Calculated properties

- ordered Mg0.5Zn0.5O [P3m1, #156], +3% uniaxial strain along [11-20], other dimensions held: HSE06 computed minimum direct energy gap 3.383 eV [measured: Mg0.5Zn0.5O (alloy, P63mc): band gap = 4.5 eV (film)]
- C7H4Br2Se [P21/m, #11]: r²SCAN+D3(BJ) computed minimum direct energy gap 1.129 eV
- CdZn5SSe5 [P3m1, #156], -2.4% uniaxial strain along [11-20]: HSE06 computed minimum direct energy gap 2.220 eV
- CdGaSbS [R3m, #160]: CAM-B3LYP computed minimum direct energy gap 3.393 eV
- Lu3SbO3 [C2/m]: HISS computed minimum direct energy gap 1.592 eV
- Sr2TeI2 [R-3m, #166]: PBEsol+D3(BJ) computed minimum direct energy gap 3.103 eV
- beta-GaSe, -1% uniaxial strain along [11-20]: SCAN0 computed minimum direct energy gap 2.897 eV [measured: unstrained GaSe (P63/mmc): smallest direct gap = 1.97 eV (powder, diffuse reflectance)]
- oxammite (C2H10N2O5), at 2 GPa: DD-RSH-CAM computed minimum direct energy gap 8.035 eV
- Ga3In4BN8 [P3m1, #156]: PBE0 computed minimum direct energy gap 1.888 eV
- C8H10N14O4 [P-1, #2], -1% biaxial strain in the (001) plane: PBEsol0 computed minimum direct energy gap 4.056 eV
- SrO2 [I4/mmm, #139]: PBEsol computed minimum direct energy gap 2.760 eV
- In3GaAl2As6 [C222, #21]: evGW@r²SCAN computed minimum direct energy gap 1.298 eV